Simulation summary

formula & symmetry & system & theory & remark & result & measured \\
\hline
CaZn7O8 & P3m1, trigonal & +0.75% equibiaxial strain in (10-10) & DFT (PBEsol) & - & volume 12.4 Å³/atom & - \\
C40 MoSi2 & - & +5.4% shear, axes [1-100] and [0001] & DFT (r2SCAN) & - & energy relative to the unstrained cell 18.94 meV/atom; shear stress 8.437 GPa & - \\
AlPO4 & Cmcm & - & DD-r²SCANH & - & computed smallest direct gap 9.598 eV & - \\
Na2PbHgCl6 & R3, rhombohedral & under uniaxial strain of -0.75% in the [1-100] direction & hybrid DFT (HSE06) & - & computed band gap 3.36 eV & - \\
KPH2 & Imm2, orthorhombic & - & DFT (r2SCAN) & - & computed band gap 2.39 eV & - \\
Ni5AuSn6 & R-3, rhombohedral & P = 12 GPa & rev-vdW-DF2 & - & density of states within about 0.4 eV of the Fermi level 0.443 states/eV per atom & - \\
Zr4Sc2C3 & C2/m, monoclinic & - & DFT (LDA) & doubtful: it includes the strain energy of another functional's geometry & energy of mixing from Sc2C and Zr2C in the R-3m structure -2.139 meV/atom & - \\
hexagonal La2O3 & - & - & hybrid DFT (HSE06) & - & volume 16.3 Å³/atom & La2O3 (Ia-3): volume 18.62 Å³/atom (diffraction) \\
AuSn2 & I4/mcm, tetragonal & - & HSE12 & - & volume 23.7 Å³/atom & AuSn2 (Pbca): volume 23.88 Å³/atom (diffraction) \\
CaAl2Si2-type BaCd2As2 & - & - & mBEEF & - & computed band gap 0.60 eV & band gap 0.73 eV (powder, photoluminescence) \\
In2Ga3NAs4 & R3m & +1% biaxial strain in the (0001) plane & PET-OMat-S (machine-learned potential) & - & lowest optical phonon at the zone centre (negative if imaginary) 34.30 cm⁻¹ & - \\
ScTaO4 & I-4m2 & - & SevenNet-l3i5 (machine-learned potential) & - & lowest optical phonon at the zone centre (negative if imaginary) 108.5 cm⁻¹ & - \\